First-principles data

GaAlO3 (gallium aluminum oxide) (space group R-3, #148) by HSE06 hybrid DFT -> calculated band-gap energy 5.95 eV [measured: GaAlO3 (alloy, R-3c): band gap = 6.45 eV (film, XPS energy-loss onset)]
CsNiFeAs2 (space group I-4m2) by GGA-PBE -> formation energy from the elements -0.36 eV atom⁻¹
hcp Sc by GGA-PBE -> D(E) averaged from about 0.4 eV below to about 0.4 eV above EF 1.757 states/eV per atom, Hill shear modulus 31.77 GPa, Hill Young's modulus EH 79.77 GPa, single-crystal elastic constant C11 100.8 GPa, single-crystal elastic constant C12 37.64 GPa, single-crystal elastic constant C13 27.99 GPa [measured: shear modulus = 29.1 GPa (CRC handbook value), Young's modulus = 75.5 GPa (hcp), C11 = 98.6 GPa (single crystal, 300 K), C12 = 39.7 GPa (single crystal), C13 = 29.4 GPa (single crystal)]
Hg2STe (space group P3m1, #156), +1% biaxial strain in the (0001) plane by Stillinger-Weber (force field) -> volume per atom 29.3 Å^3/atom
Ge5Si9 (space group C2, #5), -0.8% biaxial strain in the (001) plane by Tersoff (force field) -> volume per atom 20.7 Å^3/atom
SnHf2O6 (tin hafnium oxide) (space group C222, #21) by MACE-MPA-0 (machine-learned potential) -> lowest ω_opt(Γ) (< 0 if imaginary) -42.51 1/cm
Al2GaBAs4 (space group P-42m) by DFT-LDA -> calculated band-gap energy 0.54 eV
TiSiO4 (space group Cmmm, #65), +0.8% biaxial strain in the (001) plane by GGA-PBE -> calculated smallest direct gap 1.084 eV
HfVO4 (hafnium vanadium oxide) (space group R-3m, #166) by PET-OMat-S (machine-learned potential) -> bulk modulus K 250 GPa
HfZrN2 (hafnium zirconium nitride) (space group P-6m2, #187), -2.25% uniaxial strain along [1-100] by GGA-PBEsol -> volume per atom 11.4 Å^3/atom
GaInN2 (gallium indium nitride) (space group R-3m, #166), on the lattice of ScInN2 by WC (remark: doubtful) -> D(E) averaged from about 0.2 eV below to about 0.2 eV above EF 0.053 states/eV per atom
Co3Ge2Se2 (space group R-3m, #166), +1.2% uniaxial strain along [0001] by GGA-PBEsol -> lattice parameter a 5.126 Å, cell parameter along the c axis 13.23 Å, density ρ 7.944 g/cm^3, average nearest-neighbour interatomic distance 2.351 Å, shortest center-to-vertex distance in the Co coordination polyhedron 2.247 Å, d_max from Co to its first coordination shell 2.247 Å
MgZn3O4 (magnesium zinc oxide) (space group Pmm2, #25), +1.6% uniaxial strain along [100] by r2SCAN meta-GGA -> strain-induced change in total energy 1.000 meV/atom, axial stress under uniaxial loading (tensile positive) 1.727 GPa
Na6CS (space group Pmmm) by PET-MAD-S 1.6 (machine-learned potential) -> formation energy from the elements 0.04 eV atom⁻¹
α-GeTe, -2.4% biaxial strain in the (0001) plane by GGA-PBE -> lowest ω_opt(Γ) (< 0 if imaginary) 110.2 1/cm
intermetallic Ti5Nb (space group Pmmm, #47), -2.4% biaxial strain in the (010) plane by LDA (VWN) -> D(E) averaged from about 0.2 eV below to about 0.2 eV above EF 1.713 states/eV per atom
WTaCN (space group R3m, #160) by r2SCAN+rVV10 -> D(E) averaged from about 0.2 eV below to about 0.2 eV above EF 0.297 states/eV per atom, mean Fermi velocity ⟨vF⟩ 7.082 10⁵ m/s
In2GaSb3 (indium gallium antimonide) (space group Imm2, #44), +2.4% uniaxial strain along [100] by HSE06 hybrid DFT -> calculated band-gap energy 0.35 eV
TaGeSi (space group I4mm) by GGA-PBE -> calculated band-gap energy 0.00 eV [measured: TaGeSi (phase not stated): band gap = 0 eV (metallic, no gap)]
CsBiF4 (cesium bismuth fluoride) (space group R-3m, #166), at 6 GPa by mBJ -> calculated band-gap energy 5.89 eV
anti-Ruddlesden-Popper Ca4Sb2O (space group I4/mmm), +0.8% biaxial strain in the (001) plane by GGA-PBEsol -> volume per atom 25.2 Å^3/atom [measured: unstrained Ca4Sb2O (I4/mmm): volume = 25.53 Å³/atom (diffraction)]
TiVI6 (titanium vanadium iodide) (space group P-31m, #162) by PBE+D3(BJ) -> D(E) averaged from about 0.2 eV below to about 0.2 eV above EF 0.550 states/eV per atom, DOS spin polarization near EF 54.90 %, largest single-site spin moment (m_max) 2.133 μ_B
Mo3WSe3S3Te2 (space group Pm, #6) by PBE+D3(BJ) -> volume per atom 20.0 Å^3/atom
CuSr2O2Br (space group R-3m, #166) by r2SCANh -> calculated smallest direct gap 3.830 eV
SbAs (space group R3m, #160) by GGA-PBEsol -> D(E) averaged from about 0.2 eV below to about 0.2 eV above EF 0.074 states/eV per atom
Sc2BiFeO6 (scandium bismuth iron oxide) (space group R3, #146) by GGA-PBEsol -> volume per atom 12.1 Å^3/atom
CSnO4 (space group C2, #5) by SevenNet-0 (machine-learned potential) -> Hill shear modulus 24.26 GPa, Hill Young's modulus EH 66.22 GPa, Hill-averaged Poisson ratio 0.365, speed of sound (longitudinal, polycrystalline) 4.898 km s⁻¹, polycrystalline shear wave velocity 2.258 km s⁻¹, θD^el 337.2 K
KBe2BO3F2 (space group R-3c) by GGA-PBEsol -> volume per atom 11.8 Å^3/atom [measured: volume = 11.75 Å³/atom (291 K, diffraction)]
Ga2PAs (space group Pmn21, #31) by GGA-PBEsol -> formation energy from the elements -0.34 eV atom⁻¹
MoCoSi (molybdenum cobalt silicide) (space group P-62m, #189), -1.5% uniaxial strain along [11-20] by GGA-PBE -> average transverse strain 0.491 %
CdHgS2 (cadmium mercury sulfide) (space group P-4m2, #115), +2% uniaxial strain along [110], other dimensions held by Stillinger-Weber (force field) -> lowest ω_opt(Γ) (< 0 if imaginary) 101.5 1/cm
YSc3BN5 (space group R3m, #160) by PET-MAD-S 1.6 (machine-learned potential) -> lowest ω_opt(Γ) (< 0 if imaginary) -549.4 1/cm